First-principles data

The (100) facet of orthorhombic ordered ZnS0.6Se0.4 (space group Imm2) (7.7 Å film) was studied in PBEsol, where its surface energy equals 0.47 J/m2.
Co2PdSe4 (space group C2/m) was studied in r²SCAN, where its density of states within about 0.4 eV of the Fermi level equals 0.488 states/eV per atom, its shear modulus (Hill average) equals 35.81 GPa, its Young's modulus (Hill average) equals 95.02 GPa, its energy of mixing from Pd3Se4 and Co3Se4 in the C2/m structure equals -0.276 meV/atom, its Poisson's ratio (Hill average) equals 0.327 and its longitudinal speed of sound in a polycrystal equals 4.385 km/s.
A two-dimensional crystal of monoclinic CaOCl (space group C2/m) (1 layer) was studied in r2SCAN+D3(BJ)-ATM (remark: doubtful), where its mean electron mass equals 0.84 m_e.
Within HISS, the (010) facet of monoclinic CdZn4Se2Te3 (space group Cm) (6.3 Å film) is found to have a computed band gap of 2.89 eV.
Within r²SCAN, Pb replacing As (PbAs) in CsCl-type UAs (1 in 16) is found to have a density of states within about 0.4 eV of the Fermi level of 1.149 states/eV per atom, a spin polarisation near the Fermi level of 77.19 %, a net spin moment of the cell of 46.86 μB and a largest spin moment on one atom of 2.820 μB.
A neutral vacancy on the Ga sublattice (VGa) (site 3 of 3) in trigonal InGa3Al4Se8 (space group P3m1) (48-atom cell, from the pure elements) was studied in r2SCAN+D4, where its defect formation energy equals 2.04 eV.
hexagonal Ag3Al (space group P-6m2) was studied in r²SCAN, where its computed band gap equals 0.00 eV.
Within PBEsol, neutral antisite Ir on the In sublattice (IrIn) in tetragonal ZrIr2In (space group P4/mmm) (32-atom cell, from the pure elements) is found to have a defect formation energy of -1.17 eV.
orthorhombic BaLaNO (space group Pca2_1) was studied in HISS, where its computed band gap equals 2.41 eV.
Within r2SCAN+SOC, Cd replacing Au (CdAu) in monoclinic Sr3Pt7Au2 (space group C2/m) (1 in 6) is found to have a density of states within about 0.4 eV of the Fermi level of 0.502 states/eV per atom.
Within rVV10, a two-dimensional crystal of monoclinic Ta3WSe8 (space group Cm) (2 layers) is found to have a cleavage energy of 0.49 J/m2.
Within r2SCAN+D3(BJ), the (010) facet of monoclinic ordered Mg0.25Zn0.75O (space group P2_1/m) (7.5 Å film) is found to have a computed band gap of 0.74 eV. Experimentally, Mg0.25Zn0.75O (alloy, P63mc) has a band gap of 3.83 eV (film, optical absorption).
The (100) facet of tetragonal Ba4As2O (space group I4mm) (5.1 Å film) was studied in N12-SX, where its electron affinity equals 1.10 eV.
Within HSE06, the (010) surface of FePd6Au5 (space group Cmmm) (11.9 Å film) is found to have a density of states within about 0.2 eV of the Fermi level of 0.256 states/eV per atom, a spin polarisation near the Fermi level of -17.09 % and a largest spin moment on one atom of 3.863 μB.
Co replacing Mn (CoMn) (6-fold site) in tetragonal Mn5NiS8 (space group I-4m2) (1 in 10) was studied in HSE06 (remark: doubtful: it relaxed to a cell whose proportions differ from the given one's by over 8%), where its density of states within about 0.4 eV of the Fermi level equals 0.063 states/eV per atom, its spin polarisation near the Fermi level equals 84.31 %, its net spin moment of the cell equals 14 μB and its largest spin moment on one atom equals 4.372 μB.
V substituting for Pd in delta-Pd2Al3 (space group P-3m1) (1 in 18) was studied in PBEsol, where its substitution energy equals 3.02 eV.
Sn replacing Ge (SnGe) (8-fold site) in trigonal Pd25Ge9 (space group P-3) (1 in 9) was studied in r2SCAN+SOC, where its substitution energy equals 0.19 eV.
Ge substituting for Al (site 2 of 2) in Zn3Al2Sn3N8 (space group P-4) (1 in 4) was studied in r2SCAN+D3(BJ)-ATM, where its substitution energy equals 2.94 eV.
The (110) facet of tetragonal Rh4CuAl5 (space group P4/mmm) (8.4 Å film) was studied in HISS, where its computed band gap equals 0.00 eV.
A neutral vacancy on the Sn sublattice (VSn) (3-fold site) in rhombohedral Sn4Bi2P (space group R-3m) (28-atom cell) was studied in HISS, where its density of states within about 0.4 eV of the Fermi level equals 0.404 states/eV per atom.
Within r²SCAN, neutral antisite Ga on the Sn sublattice (GaSn) in tetragonal LaCu2GaSn (space group P4/nmm) (30-atom cell, from the pure elements) is found to have a defect formation energy of 0.08 eV.
Within PBEsol, orthorhombic LaYCo4 (space group Pmmm) is found to have a lattice constant a of 3.832 Å, a lattice constant b of 4.084 Å and a lattice constant c of 6.664 Å.
trigonal Sc3Pt2Sn3 (space group P31m) was studied in r²SCAN, where its lattice constant a equals 7.442 Å and its lattice constant c equals 3.403 Å.
Neutral antisite In on the Ga sublattice (InGa) (site 1 of 3) in rhombohedral InGa5P6 (space group R3) (24-atom cell) was studied in HSE06, where its computed widest gap near the Fermi level equals 2.119 eV and its computed gap between filled and empty levels equals 2.119 eV.
Within r2SCAN+D3(BJ), the (010) surface of YPdGa2 (space group Cmcm) (15.0 Å film) is found to have a work function of 3.33 eV.
Within HSE06+D3(BJ), a two-dimensional crystal of rhombohedral NiSe (space group R-3m) (4 layers) is found to have a density of states within about 0.2 eV of the Fermi level of 0.539 states/eV per atom.
Within PBEsol, ZnGeO3 ilmenite is found to have a bulk modulus of 186 GPa.
Neutral antisite Ge on the Si sublattice (GeSi) in tetragonal CaAg2GeSi (space group I4mm) (25-atom cell) was studied in r2SCAN-L, where its density of states within about 0.4 eV of the Fermi level equals 0.314 states/eV per atom.
Within r²SCAN, the (010) facet of monoclinic BaYCuSe3 (space group P2_1/m) (8.2 Å film) is found to have an ionization energy of 4.77 eV.
orthorhombic Ge2Si (space group Cmc2_1) was studied in r²SCAN, where its computed smallest direct gap equals 0.535 eV.
Within r²SCAN, the (110) surface of Cu5Al4 (space group I4/mmm) (11.1 Å film) is found to have a mean distance to the nearest neighbour of 2.531 Å, a distance between the film's outermost nuclei of 9.207 Å and a shortest distance between two atoms of 2.502 Å.
Within r²SCAN, neutral O in an interstitial position (O_i) in tetragonal CsRu2As2 (space group I4/mmm) (25-atom cell) is found to have a largest shift of a host atom of 0.166 Å.